Computed values

We ran RS-DDH on trigonal RbZnGaBr₆ (No. 149) and found that its theoretical band gap Eg is 4.84 eV.
When tetragonal BeHg₃S₄ (No. 121) is calculated with r²SCANh, the theoretical band gap Eg is 1.37 eV.
We ran hybrid DFT (HSE06) on Sn4S2SeTe (C2/m) and found that its theoretical band gap Eg is 0.00 eV.
When unstrained Si3N4 (P31c) is measured, the optical gap is 5.6 eV (powder, diffuse reflectance edge). When α-Si3N4 (P31c) (+4.5% biaxial strain in the (11-20) plane, other dimensions held) is calculated with hybrid DFT (HSE06), the theoretical band gap Eg is 5.67 eV.